When Mn15Si26 (I-42d) is calculated with revPBE, the computed electronic band gap is 0.00 eV. In the lab, Mn15Si26 (I-42d) shows a band gap of 0.7 eV (single crystal, thermal gap, extrapolated to 0 K, corrected for MnSi precipitates, resistivity vs temperature).

When tetragonal ZnBr₂ (zinc(II) bromide) (I4₁/acd) is calculated with r2SCAN+D3, the volume per atom is 29.0 Å³ per atom. In experiments on it, the volume is 29.42 Å³/atom (diffraction).

We ran PBE+U on Co3Al2Si3O12 (Ia-3d) and found that its second-order elastic constant C33 is 274 GPa, its second-order elastic constant C44 is 77.6 GPa and its second-order elastic constant C66 is 77.6 GPa.

We ran revPBE+D3 on cubic Bi₁₂TiO₂₀ (I23) and found that its G_iso is 34.0 GPa, its isotropic modulus of elasticity E is 85.7 GPa, its isotropic Poisson's ratio is 0.262, its second-order elastic constant C11 is 126 GPa, its second-order elastic constant C12 is 26.9 GPa and its second-order elastic constant C13 is 26.9 GPa. In the lab, Bi12TiO20 (I23) shows a C11 of 112 GPa (295 K, piezoelectric resonance) and a C12 of 26 GPa (295 K, piezoelectric resonance).

When cubic cesium sodium iron chloride is calculated with r2SCAN+U+rVV10 (remark: the highest of several; with HSE06's ε∞), the ωLO(Γ) is 309 cm-1.

We ran rev-vdW-DF2 on cubic nickel(II) chromite and found that its volume per atom is 10.1 Å³ per atom. Experimentally, it has a volume of 10.24 Å³/atom (302 K, diffraction).

When rock-salt europium sulphide is calculated with r2SCAN0, the net magnetic moment μ is 3.50 Bohr magnetons per atom. Measurements on it find a saturation moment per atom of 3.4 μB.

When cubic indium monoarsenide (F-43m) is calculated with r2SCAN+rVV10, harmonic, the ωTO(Γ) is 213 cm-1. Experimentally, InAs (F-43m) has a zone-centre TO phonon of 220 cm⁻¹ (zincblende).

We ran B3LYP on C15 ScCo₂ and found that its volume per atom is 15.1 Å³ per atom. In experiments on ScCo2 (Fd-3m), the volume is 13.63 Å³/atom (diffraction).

When orthorhombic calcium metagermanate perovskite is calculated with r2SCAN+D4, the second-order elastic constant C33 is 352 GPa, the second-order elastic constant C44 is 135 GPa and the second-order elastic constant C66 is 152 GPa.

We ran r²SCAN on hexagonal perovskite Ba₅Nb₄O₁₅ and found that its low-frequency dielectric constant is 73.3. Experimentally, Ba5Nb4O15 (P-3m1) has a static permittivity of 39 (ceramic, at 4.7 GHz).

When Magnéli phase V₅O₉ is calculated with revPBE+D3, the volume per atom is 9.9 Å³ per atom. When it is measured, the volume is 9.99 Å³/atom (diffraction).

We ran r2SCAN0 on corundum-type dititanium trioxide and found that its computed Eg^dir is 2.79 eV.

When monoclinic Na₇Co₂O₆ (C2/c) is calculated with MS2, the cell length a is 14.534 Å, the b lattice parameter is 5.707 Å, the cell length c is 10.509 Å and the β is 105.16 degrees.

When cubic Y₃Ga₅O₁₂ (YGG) (Ia-3d) (crystal structure from r2SCAN with D4 dispersion) is calculated with r²SCAN, the high-frequency dielectric constant is 3.83. Measurements on it find an electronic permittivity of 3.72 (garnet).

We ran r2SCAN+D4 on rock-salt NbC (Fm-3m) and found that its incompressibility is 317 GPa. Experiment gives it a bulk modulus of 281 GPa (powder, synchrotron X-ray diffraction in a diamond anvil cell to 38 GPa).

When stibnite Sb2S3 (Pnma) is calculated with OFR2, the G_iso is 14.9 GPa, the isotropic modulus of elasticity E is 37.2 GPa, the isotropic Poisson's ratio is 0.252, the second-order elastic constant C11 is 26.1 GPa, the second-order elastic constant C12 is 14.9 GPa and the second-order elastic constant C13 is 9.6 GPa.

When monoclinic Ba₂ZnV₂O₈ (P2₁/c) (geometry optimized with r2SCAN) is calculated with HSE06 with spin-orbit coupling, the computed Eg^dir is 5.16 eV.

We ran revTPSS on trigonal BaCu₂GeS₄ (P3₁21) and found that its volume per atom is 21.6 Å³ per atom. Experimentally, BaCu2GeS4 (P31) has a volume of 21.65 Å³/atom (diffraction).

We ran B3LYP on NaCl-type rubidium hydride and found that its volume per atom is 28.2 Å³ per atom. When it is measured, the volume is 27.35 Å³/atom (298 K, diffraction).

We ran vdW-DF3-opt2 on hexagonal MnPtGa (P6₃/mmc) and found that its enthalpy of formation is -0.40 eV atom⁻¹.

When rock-salt calcium monotelluride (Fm-3m) is calculated with r²SCAN, the G_iso is 26.5 GPa, the isotropic modulus of elasticity E is 65.1 GPa, the isotropic Poisson's ratio is 0.229, the second-order elastic constant C11 is 90.4 GPa, the second-order elastic constant C12 is 14.9 GPa and the second-order elastic constant C13 is 14.9 GPa.

When orthorhombic Rb(H₂SeO₃)(HSeO₃) (P2₁2₁2₁) (geometry optimized with r2SCAN) is calculated with HSE, the computed electronic band gap is 5.62 eV. Experiment gives it an optical gap of 4.84 eV (single crystal, 293 K, optical absorption edge).

We ran HSEsol on rhombohedral Na₂SrGeS₄ (R3c) and found that its computed Eg^dir is 3.82 eV. Experimentally, Na2SrGeS4 (R3c) has a band gap of 3.8 eV (powder, optical absorption edge).